HSE06 hybrid DFT predicts that Ca6TiO8 [Fm-3m, no. 225] has a heat of formation of -3.13 eV atom⁻¹.

Experimentally, bulk EuAuAs (P63/mmc) has a band gap of 0 eV (metallic, no gap). r2SCAN meta-GGA predicts that a (11-20)-oriented surface of EuAuAs [P6_3/mmc, no. 194] (thickness t = 6.6 Å) has a theoretical bandgap of 0.00 eV.

r2SCAN meta-GGA predicts that a neutral Ga-on-Y antisite in YPt6Ga [P4/mmm, no. 123] (32 atoms/cell) has an average outward displacement of the defect's nearest neighbors of -0.068 Å and a maximum host-atom displacement Δr_max of 0.113 Å.

r2SCAN meta-GGA gives ordered Sr0.5Ca1.5Al2O5 [P1, no. 1] an average volume per atom of 11.6 Å3/atom.

DFT (PBEsol) predicts that a (110)-oriented surface of Fe5Co3Pt2 [P4/mmm, no. 123] (thickness t = 7.7 Å) has a density of states within about 0.2 eV of the Fermi energy of 0.874 states/eV per atom and a max. atomic spin moment ms of 3.152 μB.

DFT (PBEsol) predicts that a (10-10)-oriented surface of K2NaBi [P6_3/mmc, no. 194] (thickness t = 4.9 Å) has a surface energy per unit area of 0.28 J m⁻².

DFT (PBEsol) gives a (010)-oriented surface of BaAuSbTe3 [P2_1/m, no. 11] (thickness t = 6.7 Å) a surface energy per unit area of 0.40 J m⁻².

optB86b-vdW predicts that a neutral Ba interstitial in BaTl2Cr2O8 [R-3m] (26-atom cell, from the pure elements) (remark: doubtful: it includes the strain energy of another functional's geometry) has a defect formation energy of -0.22 eV.

r2SCAN meta-GGA predicts that Mn2Co3PtNi2 [Cmmm, no. 65] has a density of states within about 0.4 eV of the Fermi energy of 0.699 states/eV per atom, a spin polarization near the Fermi level of -50.75 %, a G_Hill of 68.38 GPa, a Young's modulus (Voigt–Reuss–Hill average) of 180.5 GPa, a max. atomic spin moment ms of 3.695 μB and a Poisson's ratio νH in the Hill approximation of 0.320.

SevenNet-0 (machine-learned potential) predicts that RbTiSe2 [C2/c] has a lowest optical phonon frequency at Γ (imaginary shown as negative) of 19.10 cm-1.

DFT (PBEsol) predicts that a Sn-on-Nb substitution in rhombohedral KNbO3 [R3m, no. 160] (substitution level 1/7) has a total spin moment ms of the cell of 0.959 μB and a max. atomic spin moment ms of 0.068 μB.

HSE06 hybrid DFT predicts that a Ga-on-Co substitution (6-fold site) in Zr4Co7Ge6 [Im-3m, no. 229] (substitution level 1/14) has a density of states within about 0.4 eV of the Fermi energy of 0.511 states/eV per atom.

MS-B86bl predicts that a (100)-oriented surface of CaPt2Ga2 [I4/mmm, no. 139] (thickness t = 4.1 Å) (remark: doubtful: it includes the strain energy of another functional's geometry) has a surface energy per unit area of 1.08 J m⁻².

HSE06 hybrid DFT gives ordered Hg0.8Zn0.2Se0.4Te0.6 [Cm, no. 8] a theoretical highest occupied to lowest unoccupied eigenvalue gap of 0.080 eV.

SOGGA gives FePt2Ni [P4/mmm, no. 123] a density of states within about 0.4 eV of the Fermi energy of 0.967 states/eV per atom, a spin polarization near the Fermi level of -52.64 % and a max. atomic spin moment ms of 3.166 μB.

r2SCAN meta-GGA gives an Ag-on-Ru substitution (14-fold site) in Ru6GeSi5 [Pmmm, no. 47] (substitution level 1/12) a density of states within about 0.4 eV of the Fermi energy of 0.322 states/eV per atom.

optB88-vdW predicts that a Hf-on-La substitution in La4AgGa [P4/mcc, no. 124] (substitution level 1/16) has a substitutional energy of 0.90 eV.

SevenNet-0 (machine-learned potential) gives a Cl-on-S substitution (site 3 of 5) in Hf4NbS10 [C2/m, no. 12] (substitution level 1/30) (remark: doubtful: it includes the strain energy of another functional's geometry) a substitutional energy of -0.38 eV.

HISS gives a (100)-oriented surface of CuBiO3 [Pnma, no. 62] (thickness t = 6.6 Å) (remark: doubtful: it includes the strain energy of another functional's geometry) a surface energy per unit area of 0.32 J m⁻².

HSE06 hybrid DFT predicts that a (001)-oriented surface of RhAsTe [P2_13, no. 198] (thickness t = 15.4 Å) has an ionization potential of 5.21 eV.

DFT (PBEsol) gives BaSr2Zn [P4/mmm, no. 123] a density of states within about 0.2 eV of the Fermi energy of 1.161 states/eV per atom, a Fermi velocity averaged over the Fermi surface of 3.095 10⁵ m/s, a G_Hill of 11.13 GPa, a Young's modulus (Voigt–Reuss–Hill average) of 27.00 GPa, a C11 of 37.67 GPa and a C12 of 2.51 GPa.

HSE06 hybrid DFT gives the (110) surface of TiSnS3Se [Imm2] (5.0 Å film) a theoretical bandgap of 0.00 eV.

AM05 gives IrSn2 [Fm-3m, no. 225] a density of states within about 0.4 eV of the Fermi energy of 0.451 states/eV per atom.

As measured, SrMg2Pd (Cmcm) has a = 4.364 Å (single crystal, single-crystal X-ray diffraction, on the paper's own axes). r2SCAN meta-GGA gives SrMg2Pd [Cmcm, no. 63] a cell length a of 4.388 Å, a lattice parameter b of 11.27 Å and a cell parameter along the c axis of 8.219 Å.